Simulation summary

formula; space group; system; measured; functional; remark; result
CuScSi; P-62m; (10-10) slab, slab thickness = 21.9 Å; -; PW91; -; calculated band-gap energy 0.00 eV
MgZnF4; P-421m; -; -; DFT (PBE); -; "cell parameter a 4.743 angstrom; c-axis length 6.272 angstrom; D_calc 3.899 g/cc; ⟨dNN⟩ 2.023 angstrom; average bond length from F to its 3 closest atoms 2.045 angstrom"
θ-CuAl2; -; -; a = 6.06 Å (C16), density = 4.35 g/cm³; DFT (PBE); -; "cell parameter a 6.055 angstrom; c-axis length 4.886 angstrom; D_calc 4.357 g/cc; ⟨dNN⟩ 2.538 angstrom; smallest interatomic separation 2.443 angstrom"
Al6As3Sb2P; Cm; -; -; MACE-MPA-0+D3(BJ) (machine-learned potential); -; compression modulus 79 GPa
L11 CoPt; R-3m; (11-20) slab, slab thickness = 6.8 Å; -; DFT (PBEsol); -; work function φ 4.90 eV
NbWAlC; P63mc; neutral Al-on-W antisite, 32-atom cell, from the pure elements; -; DFT (PBE); doubtful: it includes the strain energy of another functional's geometry; energy of formation 0.75 eV
HgCdSSe; P3m1; -; -; MACE-MPA-0 (machine-learned potential); -; lowest zone-center optical phonon frequency (negative if imaginary) 30.72 cm-1
wolframite-type TaScO4; -; (010) slab, slab thickness = 5.7 Å; -; WC; -; ionisation energy 7.01 eV
CaSrO2; R-3m; nitrogen-on-oxygen substitution, 1 out of 14; -; r2SCAN meta-GGA; doubtful; maximum local spin moment 0.556 Bohr magnetons
MoW2Si6; C222; neutral silicon-site vacancy (next to 3 Mo, 5 Si and 2 W), 36-atom supercell; -; r2SCAN meta-GGA; -; "average outward displacement of the defect's nearest neighbors -0.052 angstrom; maximum host-atom displacement Δr_max 0.171 angstrom"
WTeS; C2/m; free-standing 2D crystal, 2-layer; -; r2SCAN meta-GGA; -; electron affinity χ 3.72 eV
AlVScAs; Pmn2_1; (100) slab, slab thickness = 7.5 Å; -; DFT (PBEsol); -; surface energy γ 1.44 J/m2
Ru4NbTaTi2; R-3m; tungsten-on-niobium substitution, 1 out of 4; -; vdW-DF-cx; -; average DOS within approximately ±0.4 eV of the Fermi level 1.148 states/eV per atom
rhombohedral Bi; R-3m; (11-20) slab, slab thickness = 6.9 Å; -; DFT-LDA; -; ionisation energy 4.57 eV
3C-SiC; -; -; volume = 10.35 Å³/atom (diffraction); DFT-LDA; -; V/N 10.1 Å3/atom
NiRuTi2Si2; R-3m; neutral silicon-on-nickel antisite, 24-atom supercell; -; DFT-LDA; -; "average outward displacement of the defect's nearest neighbors 0.101 angstrom; maximum host-atom displacement Δr_max 0.159 angstrom"
In2AsSb; P-4m2; neutral antimony-site vacancy, 32-atom supercell, referenced to the pure elements; -; PET-MAD-S 1.6+D3(BJ) (machine-learned potential); -; energy of formation 1.88 eV
Zn3MgO4; P3m1; -; -; DFT (PBEsol); -; V/N 11.9 Å3/atom
Ca4Al6O12S; I-43m; -; -; HSE06 hybrid DFT; -; "calculated max. energy gap near EF 4.919 eV; calculated energy separation between the highest filled and lowest empty states 4.919 eV"
face-centered cubic Pd; -; (111) slab, slab thickness = 15.9 Å; Pd (fcc, Fm-3m): mean surface energy = 2.1 J/m²; DFT (PBE); -; surface energy γ 1.28 J/m2
TaHfN2; P-6m2; (11-20) slab, slab thickness = 4.5 Å; -; DFT-LDA; -; work function φ 3.71 eV
SnSiGe2; R3m; -; -; DFT (PBE); -; V/N 25.8 Å3/atom
KSn2Cl5; I4/mcm; In substituting for Sn, 25% In; -; DFT (PBE); -; "net spin magnetic moment per cell 1 Bohr magnetons; maximum local spin moment 0.261 Bohr magnetons"
InH2F; P4/mmm; sulfur-on-fluorine substitution, 1 out of 8; -; SevenNet-l3i5 (machine-learned potential); -; substitution energy 4.25 eV